First-principles data

GGA-PBE gives Tb7Ni4InSi12 [P4/m, #83] an average volume per atom of 18 Å3/atom. vdW-DF-cx gives B2 LuMg [Pm-3m, #221] an average volume per atom of 25 Å3/atom. In the lab, LuMg (Pm-3m) shows a volume of 25.89 Å³/atom (diffraction). GGA-PBEsol predicts that ordered Mg0.5Zn0.5O [I-42d, #122] has an average volume per atom of 12 Å3/atom. r²SCAN predicts that MnVO3 [R3c] (remark: doubtful: it relaxed to a cell whose proportions differ from the given one's by over 8%) has an average volume per atom of 10 Å3/atom. SevenNet-l3i5 (machine-learned potential) predicts that Sr3MgNb2O9 [P-3m1, #164] (+1% [11-20] uniaxial strain) has an average volume per atom of 13 Å3/atom. GGA-PBE gives LiAg3Ir2O6 [C2/m, #12] an average volume per atom of 13 Å3/atom. Measurements on it find a volume of 12.60 Å³/atom (298 K, diffraction). PET-OMat-S (machine-learned potential) predicts that ordered Ge0.1Si0.9 [R3m, #160] has an average volume per atom of 21 Å3/atom. GGA-PBEsol predicts that Hf2CN [R-3m, #166] ((0001) in-plane biaxial strain of -1%) has an average volume per atom of 12 Å3/atom. r²SCAN predicts that monoclinic In2Ge2O7 has an average volume per atom of 13 Å3/atom. In the lab, In2Ge2O7 (C2/m) shows a volume of 12.54 Å³/atom (diffraction). BLYP predicts that rock-salt TiN has an average volume per atom of 10 Å3/atom. When it is measured, the volume is 9.51 Å³/atom (diffraction). rigid-ion Morse (force field) gives TiSnSi2O8 [P3, #143] (ordered P3 structure with 88% unlike-atom pairs) an average volume per atom of 21 Å3/atom. GGA-PBEsol predicts that B2 AlNi [Pm-3m] (+3% biaxial strain in the (111) plane) has an average volume per atom of 12 Å3/atom. As measured, unstrained AlNi (Pm-3m) has a volume of 11.96 Å³/atom (diffraction).